First-principles data

## AgZn2AlTe4 (I-42m)
HSE results
calculated least direct gap: 2.07 eV
calculated band gap with spin-orbit coupling: 1.82 eV

## BaC2O4·H2O (C2/m)
HSE results
calculated least direct gap: 5.10 eV
calculated band gap with spin-orbit coupling: 4.92 eV
density: 3.38 g/cm³
energy above competing phases: 65 meV/atom

## Ga2Al4O9 (P-3c1)
HSE results
calculated least direct gap: 6.72 eV
calculated band gap with spin-orbit coupling: 6.67 eV
density: 4.90 g/cm³
energy above competing phases: 18 meV/atom

## Tm2CuGe2O8 (Cm)
HSE results
remark: 4f levels left out
calculated least direct gap: 4.17 eV

## Hg4BeSe5 (I-4)
HSE results
calculated least direct gap: 0.62 eV

## Bi3InSe6 (Pm)
HSE results
calculated least direct gap: 1.31 eV
calculated band gap with spin-orbit coupling: 0.59 eV
observed: Bi1.5In0.5Se3 (alloy, R-3m): band gap 0.6 eV (film, optical)

## LiCuIn2Te4 (I-4)
HSE results
calculated least direct gap: 1.58 eV

## InNb3O9 (P21)
HSE results
calculated least direct gap: 4.42 eV
calculated band gap with spin-orbit coupling: 4.29 eV

## BaZn2(BO3)2 (P212121)
HSE results
calculated least direct gap: 5.23 eV
calculated band gap with spin-orbit coupling: 5.13 eV
density: 4.53 g/cm³
energy above competing phases: 4 meV/atom

## CsGdMgS3 (Cmcm)
HSE results
calculated least direct gap: 3.92 eV
calculated band gap with spin-orbit coupling: 3.75 eV

## ZrSnSe4 (P2/m)
HSEsol results
calculated least direct gap: 0.92 eV
calculated band gap with spin-orbit coupling: 0.00 eV
density: 5.57 g/cm³
energy above competing phases: 72 meV/atom

## gallium(III) sulfide (P-3m1)
HSE results
calculated least direct gap: 1.51 eV
observed: Ga2S3 (Cc): band gap 3.2 eV